Calculated properties

nickel dioxide (space group Cmcm) | optB86b-vdW | D(E) averaged from about 0.2 eV below to about 0.2 eV above EF: 0.590 states/eV per atom
Ga2Al2P3As (space group Pm), +3.6% biaxial strain in the (100) plane, other dimensions held | PBEsol (remark: without LO-TO splitting) | highest-frequency Γ mode without LO–TO splitting: 387 1/cm
HfO2 (space group P42/nmc), at 4 GPa | LDA | V/N: 10.5 Å^3/atom; vs measured: HfO2 (P21/c) at ambient pressure: volume 11.53 Å³/atom (diffraction)
TiTaWVC2 (space group Pm), +2.25% uniaxial strain along [100] | optB88-vdW | D(E) averaged from about 0.4 eV below to about 0.4 eV above EF: 0.502 states/eV per atom